Computed values

ordered W$_{0.5}$Mo$_{0.5}$Ru (space group I4/mmm)
functional: DFT (LDA)
formation energy: 0.06 eV atom⁻¹

CCaFNaO$_3$ (space group P$\bar{6}$m2)
functional: DFT-r2SCAN
calculated minimum direct band gap: 4.537 eV

CGe$_3$Si$_2$ (space group Imm2)
functional: r2SCAN-L
formation energy: 0.30 eV atom⁻¹

GaHfTa (space group Fmmm)
functional: optB88-vdW
calculated band-gap energy: 0.00 eV

CdZn2SeTe2 (space group P2)
functional: PET-OMAD-S (machine-learned potential)
frequency of the lowest Γ-point optical mode (negative values denote imaginary frequencies): 27.12 cm⁻¹

MgCd3SeS3 (space group Amm2)
functional: DFT-PBEsol
formation energy: -0.79 eV atom⁻¹

NbPtSi (space group P6$_3$mc)
functional: DFT-PBEsol
average volume per atom: 15.2 Å³/atom
expt.: NbPtSi (Pnma): volume = 15.00 Å³/atom (diffraction)

PPtRu (space group F$\bar{4}$3m)
functional: DFT-r2SCAN
average volume per atom: 14.4 Å³/atom

Cu2PSe4 (space group I-42m)
functional: DFT-HSE06
remark: doubtful: it includes the strain energy of another functional's geometry
formation energy: -0.16 eV atom⁻¹

Ag$_2$AuRbS$_2$ (space group C2/m)
functional: HSE12
average volume per atom: 31.0 Å³/atom

AgCdCuS$_3$SeSn (space group P1)
functional: PET-OMat-S (machine-learned potential)
S-wave velocity of the polycrystalline material: 1.936 km/s
Debye temperature from elastic wave velocities: 223.8 K

As$_2$Ba$_3$H$_3$Mg$_3$Sb (space group R3)
functional: DFT-r2SCAN
frequency of the lowest Γ-point optical mode (negative values denote imaginary frequencies): 68.82 cm⁻¹
average ε$_∞$: 7.385
static refractive index n(0) averaged over directions: 2.717
extraordinary minus ordinary refractive index: -0.116